Compound, Symmetry, System, experiment, Theory, Remark, Result
triclinic In₄Se₃S, No. 1, -, -, LDA, doubtful: it includes the strain energy of another functional's geometry, formation energy referenced to the C2/m phases of InSe and InS 4.452 meV/atom
C15 TiCo₂, No. 227, "Au substitutional on Co (AuCo), sublattice concentration 1/16", -, vdW-DF2, doubtful, total spin moment ms of the cell 0.154 μB
L12 TiRh₃, -, "Re substitutional on Ti (ReTi), 12.5% Re doping", -, r2SCAN, -, cell length a 3.819 Å; avg. dopant–NN distance (12 neighbors) 2.674 Å; volume change per atom -0.125 %
MgV₂O₂F₈, -, "neutral missing F atom (Va_F) (site 2 of 3) in a sheet, 26-atom simulation cell", -, HSE06, doubtful, ionization potential (IP) 7.25 eV
tetragonal PdRh₂Se₄, No. 141, -, -, HSE06, -, density of states within about 0.4 eV of the Fermi energy 0.387 states/eV per atom
CaZnSn, F-43m, -, -, r2SCAN, -, cell length a 6.662 Å
Mo3VS6Se2, P-6m2, "Ta substituting for Mo (site 2 of 2), 1 in 9", -, r2SCAN+rVV10, "doubtful: the moment doesn't fit the electron count, so bands are partly filled on this k-mesh", total spin moment ms of the cell 2.978 μB; largest single-site spin moment (m_max) 1.037 μB
D024 TiPt3, P63/mmc, "(0001) surface, 11.2 Å film", "TiPt3 (Pm-3m): work function = 5.02 eV (single crystal, (111) face, ultraviolet photoelectron spectroscopy)", r2SCAN, -, work function φ 5.27 eV
monoclinic KTaO₃ (potassium tantalum oxide), No. 15, "neutral missing Ta atom (VTa) (6-fold site), 40 atoms per supercell, pure elements as reference", -, r2SCAN+rVV10, -, energy of formation 13.44 eV
Pb2CdSeTe2, C2/m, "(110) surface, 4.2 Å film", -, TM, -, CBM depth below vacuum 3.27 eV
Ba2Ga7Sn, P-4m2, "neutral Ga vacancy (site 3 of 5), 30-atom cell", -, HISS, -, density of states within about 0.4 eV of the Fermi energy 0.251 states/eV per atom
monoclinic Ti₂TaAl₉, No. 12, "(100)-oriented surface, thickness t = 6.8 Å", -, EAM (force field), -, surface energy per unit area 0.91 J m⁻²
tetragonal ZrWN, No. 129, "P substitutional on N (PN), sublattice concentration 1/8", -, r2SCAN, -, substitution energy E_sub 1.83 eV
Ruddlesden-Popper Sr₃Fe₂O₆, -, -, -, PBEsol, not the ground state, calculated band gap 0.00 eV
tetragonal ScPd₂Cu, No. 139, -, -, r2SCAN+SOC, -, density of states within about 0.2 eV of the Fermi energy 0.303 states/eV per atom; average Fermi velocity 6.756 10⁵ m/s
Ag4Zn, C2/m, "Cu substituting for Ag (next to 8 Ag and 4 Zn), 1 in 28", -, HSE06, -, density of states within about 0.4 eV of the Fermi energy 0.232 states/eV per atom